Calculated properties

* Sc2SbSe in P-6m2, (11-20) surface, 9.8 Å film: r2SCAN+SOC density of states within about 0.2 eV of the Fermi level 0.477 states/eV per atom
* Zr2VTe6 (zirconium vanadium telluride) in C2/m, #12, 2D sheet, number of layers: 2: PBEsol+DMFT largest lasting moment of a d shell in the paramagnet 1.801 μB, largest instantaneous moment of a d shell 2.401 μB, mass enhancement of the quasiparticles 2.615
* Mg3Zn3S2Te4 in Cm, #8, neutral antisite Te on the Zn sublattice (Te_Zn) (site 2 of 3), 36-atom supercell: PBE0 calculated widest gap near the Fermi level 2.354 eV, calculated gap between filled and empty levels 2.354 eV
* TiTaIn2 in P4/mmm, (110) surface, 6.2 Å film: r2SCAN-L calculated band gap 0.0 eV
* intermetallic Ti3MnPd4 in P4/mmm, #123, neutral antisite Mn on the Ti sublattice (Mn_Ti) (8-fold site), 32-atom supercell: DFT (PBEsol) density of states within about 0.4 eV of the Fermi level 0.662 states/eV per atom, spin polarisation near the Fermi level -3.93 %, net spin moment of the cell 3.704 μB, largest spin moment on one atom 3.633 μB
* intermetallic TaMnNi14 in P4/mmm, #123, neutral missing Ni atom (V_Ni) (site 2 of 5), supercell size: 32 atoms, reference: pure elements: PET-OMat-S (machine-learned potential) formation energy 1.1 eV
* InGa4AlSb6 in Cm, (010) surface, 19.6 Å film: MS0 (remark: doubtful: it includes the strain energy of another functional's geometry) surface energy 0.5 J/m2
* La4AgZn3 in P4/mmm, Zr substituting for La (next to 4 Ag, 6 La and 4 Zn), 1 in 16: HSE03 density of states within about 0.4 eV of the Fermi level 0.857 states/eV per atom
* In5P3As2 in C2: r2SCAN meta-GGA calculated widest gap near the Fermi level 0.637 eV, calculated gap between filled and empty levels 0.637 eV [experiment: In5P3As2 (alloy, F-43m): band gap 0.93 eV (film, 4 K, photoluminescence)]
* ZnIn2S4 (zinc indium sulfide) in P-42m, #111: DFT (PBEsol) bulk modulus 43 GPa
* intermetallic RhAl2 in P-62m, #189, (10-10)-oriented surface, t_film = 12.3 Å: MVS work function 4.7 eV
* intermetallic W2Cu5Pt7Ni2 in I-42m, #121: EAM (force field) (remark: doubtful: it relaxed to a cell whose proportions differ from the given one's by over 8%) transverse speed of sound in a polycrystal 1.645 km/s, elastic Debye temperature 232.7 K
* InAl5As6 (indium aluminum arsenide) in C2, #5, (100)-oriented surface, t_film = 12.2 Å: r2SCAN+D4 ionization potential 5.6 eV
* NaTePO5 in P-1, #2: HSE06 hybrid DFT median energy of the optical transitions 11.11 eV
* stannite-type Cu2CdGeTe4, Si-on-Te substitution (Si_Te), substituted fraction x = 1/16: N12 (remark: doubtful: it includes the strain energy of another functional's geometry) substitution energy 1.9 eV
* In2BiSe in Fddd: r2SCAN meta-GGA density of states within about 0.4 eV of the Fermi level 0.301 states/eV per atom
* intermetallic Mg2ZnGa9 in P4/mmm, #123, Cd-on-Ga substitution (Cd_Ga) (site 3 of 4), substituted fraction x = 1/18: DFT (PBEsol) substitution energy 0.2 eV
* Pd2Si (palladium silicide) in P4/nmm, #129, (100)-oriented surface, t_film = 7.4 Å: DFT-LDA work function 4.7 eV [experiment: Pd2Si (P-62m): work function 5.1 eV]
* Pb2AlNbO6 (lead aluminum niobium oxide) in Fm-3m, #225, Sn-on-Pb substitution (Sn_Pb), substituted fraction x = 1/8: DFT (PBEsol) substitution energy 0.3 eV
* Ca8AuBi5 in I-4: MACE-MPA-0+D3(BJ) (machine-learned potential) bulk modulus 42 GPa
* Ba2MgAsSb, (100)-cut slab, ~10 Å thick, indexed on the ordered crystal's axes, outermost Ba replaced by Sr: r2SCAN meta-GGA ionization potential 3.7 eV
* TaPd3 in P63/mmc: DFT (PBEsol) elastic constant C33 400.3 GPa, elastic constant C44 70.08 GPa, Poisson's ratio (Hill average) 0.317, longitudinal speed of sound in a polycrystal 5.151 km/s, transverse speed of sound in a polycrystal 2.668 km/s, elastic Debye temperature 360.9 K
* intermetallic TaPd in P4/nmm, #129, (100)-oriented surface, t_film = 4.9 Å: PBEsol+DMFT largest lasting moment of a d shell in the paramagnet 0.027 μB, largest instantaneous moment of a d shell 0.795 μB, mass enhancement of the quasiparticles 1.011
* PtPdSi2 (platinum palladium silicide) in P21/m, #11, neutral missing Pt atom (V_Pt), 32-atom supercell: r2SCAN meta-GGA density of states within about 0.4 eV of the Fermi level 0.250 states/eV per atom